Simulation summary

| formula | symmetry | system | method | remark | volume per atom [Å³ per atom] | observed |
|---|---|---|---|---|---|---|
| CdHfO₃ | R3 | R3-type order, 88% pairs of dissimilar atoms | PBEsol | - | 12.9 | - |
| CaNiO₃ | P6₃mc | - | r²SCAN+rVV10 | - | 11.0 | - |
| GeMn₆Zn | P6̄m2 | - | PBEsol | - | 11.2 | - |
| rock-salt NpS | - | +0.8% (001) biaxial strain | HSE06 | doubtful: the cells may be in different spin or electronic states, so their differences needn't come from the stated change | 22.2 | - |
| WMnAs | P4/nmm | - | revTPSS | not the ground state | 15.6 | - |
| Pt8Al | I4/mmm | -2% uniaxial strain along [001] | MEAM (force field) | - | 14.8 | - |
| Cd₃MgSe₃Te | P3m1 | - | PET-OMAD-S+D3(BJ) (machine-learned potential) | - | 28.1 | - |
| CdRu₄Y₆Zn | P4/mmm | under 2 GPa pressure | PBEsol | - | 20.0 | - |
| Hf8In | I4/mmm | - | MACE-MPA-0 (machine-learned potential) | - | 22.1 | - |
| Co₃N | P6₃22 | - | LDA | - | 8.9 | - |
| AgBC₄N₄ | P4̄3m | - | r²SCAN | - | 18.9 | - |
| chalcopyrite CuAlSe2 | I-42d | - | r²SCAN | - | 21.6 | volume = 21.54 Å³/atom (diffraction) |